Compound  Symmetry  Method  Atomic volume [Å3/atom]  experiment
orthorhombic CsGeB3O7  Pna21  HSE06+D3  13.5  volume 13.69 Å³/atom (293 K, diffraction)
chalcopyrite silver aluminum selenide  -  r²SCANh  24.6  volume 23.83 Å³/atom (diffraction)